{"formula": "ordered Zr₀.₅Ti₀.₅O₂", "sg": "P4̄2₁m, tetragonal", "case": "uniaxial [001] strain of -1%", "xc": "HSE06", "computed lowest direct band-gap energy E_dir [eV]": 4.030, "direction-averaged hole mass mh (harmonic mean) [m_0]": 2.381, "experiment": "unstrained Zr0.5Ti0.5O2 (alloy, Pbcn): band gap 3.65 eV (diffuse reflectance at room temperature)"}
{"formula": "Ba2Cu2Cd2Te5", "sg": "C2/m", "xc": "HSE06", "computed lowest direct band-gap energy E_dir [eV]": 1.565, "VRH shear modulus G [GPa]": 15.15, "aggregate Young's modulus Y (VRH) [GPa]": 39.01, "ν (Hill average)": 0.287, "longitudinal sound speed in the polycrystalline material [km s⁻¹]": 2.913, "transverse wave speed cT in a polycrystalline solid [km s⁻¹]": 1.593}
{"formula": "ordered WS₀.₅Se₀.₅Te", "sg": "P3m1, trigonal", "xc": "N12-SX", "remark": "doubtful", "computed lowest direct band-gap energy E_dir [eV]": 0.627}
{"formula": "GaIn₅P₆", "sg": "P3m1, trigonal", "case": "-2% isotropic strain within the (0001) plane", "xc": "HSE06@PBE", "computed lowest direct band-gap energy E_dir [eV]": 1.287}
{"formula": "Ca2HfS4", "sg": "Pbam", "xc": "PBEsol", "computed lowest direct band-gap energy E_dir [eV]": 1.223}
{"formula": "KCN₅O₂", "sg": "Cc, monoclinic", "xc": "HSE06", "computed lowest direct band-gap energy E_dir [eV]": 4.330}
{"formula": "Sr₃Sb₂O₈", "sg": "R3̄m, rhombohedral", "xc": "LDA", "computed lowest direct band-gap energy E_dir [eV]": 2.592}
{"formula": "rutile hafnium dioxide", "xc": "GW (G0W0 from PBEsol)", "computed lowest direct band-gap energy E_dir [eV]": 5.654, "experiment": "HfO2 (phase not stated): smallest direct gap 5.9 eV"}